Experiment gives CdF2 (Fm-3m) a volume of 13.03 Å³/atom (diffraction). At the PET-OMat-S (machine-learned potential) level, fluorite CdF2 shows a volume of 13.8 Å³ per atom.
Measurements on Ag3In (Pm-3m) find a volume of 17.79 Å³/atom (diffraction). At the DFT-LDA level, Ag3In in #164 shows a volume of 17.7 Å³ per atom.